Computed values

When KCoO2 in P63/mmc is calculated with r²SCAN+U, the volume is 11.0 Å³/atom. In experiments on KCoO2 (P4/nmm), the volume is 14.36 Å³/atom (diffraction).
When a (1 0 0) slab of cubic CoSeS in P2$_{1}$3 is calculated with r²SCAN, the work function is 4.73 eV.
When orthorhombic FeAl in Imma is calculated with r²SCAN, the root-mean-square Fermi velocity is 2.87 10⁵ m/s, the plasma frequency along a is 2.60 eV, the plasma frequency along b is 2.67 eV and the plasma frequency along c is 2.61 eV.
When tetragonal ThV$_{2}$Si$_{2}$N in P4/mmm is calculated with r²SCAN, the density is 7.52 g/cm³, the energy above competing phases is 12 meV/atom, the cohesive energy is 5.87 eV/atom and the states at Fermi level is 0.48 per eV per atom.
When monoclinic Hg(HF)(OH)F in P2$_{1}$ is calculated with HSE, the computed band gap is 3.46 eV.
When W2TeSe3 in R3m is calculated with r²SCAN+rVV10, the net moment is 0.00 μB/atom.
When orthorhombic Li$_{7}$BiGa$_{4}$O$_{12}$ in Pmn2$_{1}$ is calculated with HSE, the computed band gap with spin-orbit coupling is 3.23 eV.
We ran r²SCAN on orthorhombic LaHfTi$_{2}$Ta$_{3}$N$_{10}$ in Amm2 and found that its computed band gap is 1.26 eV.
When rhombohedral Li$_{3}$Ta$_{8}$Ru$_{3}$Ir$_{5}$Sn$_{3}$Ge$_{5}$ in R3m is calculated with TASK, the computed excess of the least direct gap over the band gap in TASK is 0.00 eV.
We ran r²SCAN on monoclinic BiSc$_{3}$S$_{6}$ in P2$_{1}$/m and found that its energy of formation is -1.71 eV/atom.
When weberite-type Y$_{3}$TaO$_{7}$ in C222$_{1}$ is calculated with HSE, the computed least direct gap is 5.43 eV and the computed band gap with spin-orbit coupling is 5.13 eV.
When tetragonal PtGa in P4/mmm is calculated with r²SCAN, the volume is 14.9 Å³/atom.
When monoclinic Pt$_{7}$Au$_{3}$Se$_{20}$ in P2/m is calculated with r²SCAN+rVV10, the energy of formation is -0.28 eV/atom.
When monoclinic Ba$_{2}$ZnTeF$_{4}$ in Pm is calculated with HSE, the computed least direct gap is 2.69 eV and the computed band gap with spin-orbit coupling is 2.52 eV.
When a (0 1 0) slab of orthorhombic Ga$_{2}$AlF$_{7}$ in Cmcm is calculated with band alignment in G0W0 (on r²SCAN's bands), the ionisation energy by G0W0 is 8.19 eV and the electron affinity by G0W0 is 1.26 eV.
When a helium interstitial defect (He$_\text{i}$) in pyrochlore Gd$_{2}$Zr$_{2}$O$_{7}$ is calculated with r²SCAN, the binding energy of one added He atom is -1.01 eV, the volume that one added He atom takes up is 3.3 Å³ and the change of the cell's net moment with one He atom added is 0.00 μB.